First-principles data

With PBE+D3, we obtain for MgZn3O4 (space group Cm) (under -2.4% of biaxial strain in the (11-20) plane) a calculated largest spacing between adjacent energy levels near the Fermi level of 1.202 eV and a calculated HOMO-LUMO energy gap ΔE$_{HL}$ of 1.202 eV. In the lab, Mg0.25Zn0.75O (alloy, wurtzite, P63mc) shows a band gap of 3.8 eV (film, 300 K, optical absorption).
With r²SCAN, we obtain for a nitrogen dopant on an oxygen site in anti-K2NiF4-type Ca$_4$P$_2$O (1 out of 5) a calculated largest spacing between adjacent energy levels near the Fermi level of 1.575 eV and a calculated HOMO-LUMO energy gap ΔE$_{HL}$ of 0.000 eV.
Calculations on a neutral tin vacancy in a sheet of SnBiSbTe$_4$ (periodic cell with 28 atoms) with PBE (remark: doubtful: the moment doesn't fit the electron count, so bands are partly filled on this k-mesh) yield a calculated largest spacing between adjacent energy levels near the Fermi level of 0.582 eV and a calculated HOMO-LUMO energy gap ΔE$_{HL}$ of 0.000 eV.
Calculations on a neutral carbon vacancy (next to 2 C and 2 Si) in C$_3$Si (space group P$\bar{4}$m2) (biaxial ε$_∥$ = +1% on (001), 32 atoms/cell) with HSE06 yield a calculated largest spacing between adjacent energy levels near the Fermi level of 0.746 eV, a calculated HOMO-LUMO energy gap ΔE$_{HL}$ of 0.000 eV and a largest atomic spin magnetic moment of 0.000 μ_B.
With optB88-vdW, we obtain for HfO2 (space group Pca21) a calculated largest spacing between adjacent energy levels near the Fermi level of 4.347 eV and a calculated HOMO-LUMO energy gap ΔE$_{HL}$ of 4.347 eV. Experiment gives HfO2 (phase not stated) a band gap of 5.8 eV (approximate).
Calculations on manganese(II) bromide (MnBr$_2$) (space group C2/m) with r2SCANh yield a calculated largest spacing between adjacent energy levels near the Fermi level of 4.091 eV, a calculated HOMO-LUMO energy gap ΔE$_{HL}$ of 4.091 eV and a largest atomic spin magnetic moment of 4.547 μ_B. In the lab, MnBr2 (CdI2 type, P-3m1) shows an ordered moment of 5 μB (for Mn). In the lab, MnBr2 (P-3m1) shows a band gap of 4.4 eV (film, 1 layer, 1.7 K, scanning tunnelling spectroscopy).
Calculations on a neutral native zinc interstitial in KZnP (space group P6$_3$/mmc) (biaxial ε$_∥$ = -1% on (0001), 24 atoms/cell) with vdW-DF-C09 yield a calculated largest spacing between adjacent energy levels near the Fermi level of 0.591 eV and a calculated HOMO-LUMO energy gap ΔE$_{HL}$ of 0.591 eV.
Calculations on a neutral sulfur vacancy in Zn$_3$CS (space group R32) (periodic cell with 30 atoms) with HSE06@PBE yield a calculated largest spacing between adjacent energy levels near the Fermi level of 1.538 eV and a calculated HOMO-LUMO energy gap ΔE$_{HL}$ of 1.538 eV.
Calculations on neutral phosphorus on the arsenic site (site 6 of 6) in GaAl$_6$PAs$_6$ (space group P1) (periodic cell with 28 atoms) with HSE06@PBE yield a calculated largest spacing between adjacent energy levels near the Fermi level of 2.085 eV and a calculated HOMO-LUMO energy gap ΔE$_{HL}$ of 2.085 eV.
Calculations on a neutral interstitial hydrogen atom in Ti$_5$SiN$_8$ (space group I$\bar{4}$) (periodic cell with 28 atoms) with r²SCAN yield a calculated largest spacing between adjacent energy levels near the Fermi level of 1.284 eV and a calculated HOMO-LUMO energy gap ΔE$_{HL}$ of 0.000 eV.
With HSE06, we obtain for strontium disulfide (SrS$_2$) (space group I4/mcm) a calculated largest spacing between adjacent energy levels near the Fermi level of 2.393 eV and a calculated HOMO-LUMO energy gap ΔE$_{HL}$ of 2.393 eV. Experimentally, SrS2 (C2/c) has a band gap of 2.47 eV (nanostructure, diffuse reflectance).
Calculations on GeBi$_2$Te$_4$ (space group R$\bar{3}$m) with optB88-vdW yield a calculated largest spacing between adjacent energy levels near the Fermi level of 0.640 eV and a calculated HOMO-LUMO energy gap ΔE$_{HL}$ of 0.640 eV. Experimentally, it has a band gap of 0.2 eV (0 K).